DFT results

trigonal Sn3SSe3Te2 (P3m1, #156) | HSE06+D3(BJ) | theoretical band gap 0.0 eV
rhombohedral Ga2NP (R3m, #160), +3% biaxial strain in the (0001) plane | PBEsol | theoretical band gap 0.0 eV
CsGaC2S6 (R-3) | WC | theoretical band gap 0.6 eV
trigonal ordered Zr0.5Ti1.5BS (P3m1, #156) | HSE12s | theoretical band gap 0.0 eV
orthorhombic Ta2Zr2C3Si (Imm2, #44) | HSE06 | theoretical band gap 0.0 eV
orthorhombic ditungsten nitride (Pnnm, #58) | HSE06 | theoretical band gap 0.0 eV
rhombohedral Ga2SeTe2 (R-3m, #166), on the lattice of Sb2SeTe2 | LDA (VWN) | theoretical band gap 0.0 eV; vs expt.: unstrained Ga2SeTe2 (defect zincblende with ordered vacancy planes, F-43m): band gap 1.22 eV (optical transmission and reflectance)
trigonal barium zincate (P3_121, #152) | vdW-DF-cx | theoretical band gap 2.6 eV
Ni2AgAl3 (P2/m) | LDA | theoretical band gap 0.0 eV
tetragonal Zr3Mg (I4/mmm, #139), -1.5% biaxial strain in the (001) plane | HSE06 | theoretical band gap 0.0 eV
double perovskite ScBa2SbO6, on the lattice of Ba2GaSbO6 | HSE06 | theoretical band gap 6.0 eV; vs expt.: unstrained ScBa2SbO6 (Fm-3m): band gap 4.2 eV (powder, diffuse reflectance)
trigonal Ba3P2O2Se6 (P-3m1, #164) | DD-RSH-CAM+SOC | theoretical band gap 2.6 eV
tetragonal CuSrO2 (P4/mmm, #123), on the lattice of CaCuO2 | OFR2 | theoretical band gap 0.0 eV; vs expt.: unstrained CuSrO2 (phase not stated): optical gap 1.8 eV
Zr2Ta2CN (P2/m) | HSEsol | theoretical band gap 0.0 eV
hexagonal scandium antimonide (P6_3/mmc, #194) | HSEsol | theoretical band gap 0.0 eV
hexagonal AlCaPO (P6_3mc, #186) | N12-SX | theoretical band gap 3.2 eV
tetragonal Al2TeSe4 (I4/m, #87), -2% uniaxial strain along [110] | HSE06 | theoretical band gap 2.2 eV
Zr3Mo (Immm) | HSE03 | theoretical band gap 0.0 eV
rhombohedral strontium hafnate (R-3, #148), +2% biaxial strain in the (0001) plane, other dimensions held | TPSSh | theoretical band gap 5.5 eV; vs expt.: unstrained SrHfO3 (cubic perovskite, Pm-3m): band gap 6.1 eV
monoclinic PbLi2Cl4 (C2/m, #12) | PBEsol | theoretical band gap 3.4 eV
tetragonal ordered Rb0.5Na0.5LiTe (P4mm, #99) | HSE06 | theoretical band gap 2.6 eV
triclinic As4S3O (P1, #1), -1.5% biaxial strain in the (001) plane | HSE06+D3(BJ) | theoretical band gap 1.1 eV
NaCaAt3 (P63/mmc), at 2 GPa | HSEsol | theoretical band gap 2.3 eV
rhombohedral Al2In2Sc3N7 (R-3m, #166) | PBE0 | theoretical band gap 2.5 eV